{"formula": "AlRhCu2Ni2", "sg": "Imm2, orthorhombic", "xc": "HISS", "volume [Å³/atom]": 12.0}
{"formula": "SrVAlS4", "sg": "P4/nbm, tetragonal", "xc": "r²SCAN", "largest spin moment on one atom [μB]": 1.778}
{"formula": "Y2Pt3PdCd2", "sg": "P3m1, trigonal", "xc": "PBEsol", "remark": "without LO-TO splitting", "highest zone-center phonon [cm-1]": 180}
{"formula": "stannite copper cadmium germanium selenide", "sg": "I-42m, tetragonal", "case": "+2.4% strain applied along the [110] axis", "xc": "r²SCAN", "energy relative to the unstrained cell [meV/atom]": 2.813, "uniaxial stress, positive in tension [GPa]": 1.668}
{"formula": "Cu5Au5Sn2", "sg": "P2, monoclinic", "xc": "r2SCAN+SOC", "density of states within about 0.4 eV of the Fermi level [states/eV per atom]": 0.283}
{"formula": "LaSn2TaO6", "sg": "R-3, rhombohedral", "xc": "LAK", "remark": "doubtful: it includes the strain energy of another functional's geometry", "formation energy [eV/atom]": -2.58}
{"formula": "LiAgC2", "sg": "P-6m2", "xc": "PBEsol", "calculated band gap [eV]": 1.12}
{"formula": "MoPtPdCu", "sg": "F-43m, cubic", "xc": "PBEsol+DMFT", "largest lasting moment of a d shell in the paramagnet [μB]": 0.441, "largest instantaneous moment of a d shell [μB]": 1.885, "mass enhancement of the quasiparticles": 1.224}
{"formula": "niobium tetratelluride", "sg": "P4/mcc, tetragonal", "case": "+1.5% strain applied along the [001] axis", "xc": "r²SCAN", "energy relative to the unstrained cell [meV/atom]": 1.809, "uniaxial stress, positive in tension [GPa]": 1.287}
{"formula": "Mg3Y2Co2", "sg": "Cmmm, orthorhombic", "case": "applied [100]–[010] shear of +1.2%", "xc": "LDA", "density of states within about 0.2 eV of the Fermi level [states/eV per atom]": 0.814}
{"formula": "Cd2Hg3S5", "sg": "R3m, rhombohedral", "case": "-2.4% strain applied along the [1-100] axis", "xc": "SOGGA", "volume [Å³/atom]": 24.8}
{"formula": "TiSi3O8", "sg": "P2/m, monoclinic", "case": "(001)-plane biaxial strain: +1%", "xc": "r²SCAN", "lattice constant a [Å]": 4.328, "lattice constant b [Å]": 2.759, "lattice constant c [Å]": 8.569, "density [g/cm³]": 4.221, "mean distance to the nearest neighbour [Å]": 1.805, "shortest distance from O to its first shell of neighbours [Å]": 1.781}
{"formula": "TiNb4Mo5", "sg": "P4/mmm, tetragonal", "xc": "r²SCAN", "volume [Å³/atom]": 16.5}
{"formula": "2H-SiC", "sg": "P63mc", "case": "started as wurtzite", "xc": "TPSS", "remark": "doubtful: it includes the strain energy of another functional's geometry", "energy relative to the P63mc structure [meV/atom]": 3.54}
{"formula": "VRh", "sg": "Cmmm, orthorhombic", "case": "-2.25% strain applied along the [010] axis", "xc": "LDA", "calculated band gap [eV]": 0.00}
{"formula": "Rh8CuNi", "sg": "P4/mmm", "case": "at 16 GPa", "xc": "MS-PBEl", "density of states within about 0.2 eV of the Fermi level [states/eV per atom]": 1.173}
{"formula": "Co2FeSi", "sg": "P42/mmc, tetragonal", "xc": "SevenNet-l3i5 (machine-learned potential)", "formation energy [eV/atom]": -0.31, "experimental value": "Co2FeSi (Fm-3m): formation enthalpy -154 kJ/mol (powder, 298 K, high-temperature direct synthesis calorimetry)"}
{"formula": "Ta5CN4", "sg": "R-3m, rhombohedral", "case": "at p = 3 GPa", "xc": "HSE06", "calculated band gap [eV]": 0.00}
{"formula": "Ti2CrN3", "sg": "I4/mmm, tetragonal", "case": "(001)-plane biaxial strain: -1.5%", "xc": "PBEsol", "volume [Å³/atom]": 8.8}
{"formula": "YSO", "sg": "C2/m", "case": "Cm order with 54% unlike pairs", "xc": "SevenNet-0 (machine-learned potential)", "energy relative to the Cm order with 82% unlike pairs [meV/atom]": 281.2}
{"formula": "Ti4SiC3", "sg": "P63/mmc, hexagonal", "xc": "PBEsol", "volume [Å³/atom]": 11.3}
{"formula": "Ti2TaMoC3", "sg": "P-1", "case": "P-1 order with 60% unlike pairs", "xc": "LDA", "calculated band gap [eV]": 0.00}
{"formula": "SiSn", "sg": "I-4, tetragonal", "case": "(001)-plane biaxial strain: +0.8%", "xc": "SevenNet-l3i5 (machine-learned potential)", "volume [Å³/atom]": 27.7}
{"formula": "ZnV2O4", "sg": "I41/amd", "case": "at 2 GPa", "xc": "BEEF-vdW", "calculated band gap [eV]": 0.00}